Computed values

| Crystal | Space group | Method | V/N [Å³/atom] | observed |
|---|---|---|---|---|
| P2Se | P21/m | PET-OMat-S+D3(BJ) (machine-learned potential) | 19.9 | - |
| GeVAsO6 | P312 | HSE06 | 11.3 | - |
| BaZrO3 | Cmmm | HSE06 | 15.2 | BaZrO3 (Pm-3m): volume = 14.73 Å³/atom (diffraction) |
| GaAlB2P4 | Amm2 | OFR2 | 15.7 | - |
| MgSn2As2 | Cmc21 | MACE-MPA-0 (machine-learned potential) | 25.7 | - |
| TiV3 | Fm-3m | PBEsol | 13.7 | - |
| Ti2Pd2Cu2InAl | P-4m2 | HSE06 | 15.0 | - |
| Ga4SiGe3P4 | Cm | HSE06 | 21.0 | - |